Simulation summary

According to r²SCAN, BaLaMoO₄ (#107) has a maximum on-site magnetic moment of 1.35 μ_B and a magnetization of 0.00 T.
According to r²SCAN+U, Li2VSiO5 (C2/m) has a maximum on-site magnetic moment of 0.71 μ_B, a magnetization of 0.00 T and an energy advantage of parallel spin alignment over the best alternative arrangement of -1 meV per magnetic atom. When Li2VSiO5 (P4/nmm) is measured, the ordered moment is 0.55 μB (powder, for V, 1.5 K, polarised neutron diffraction).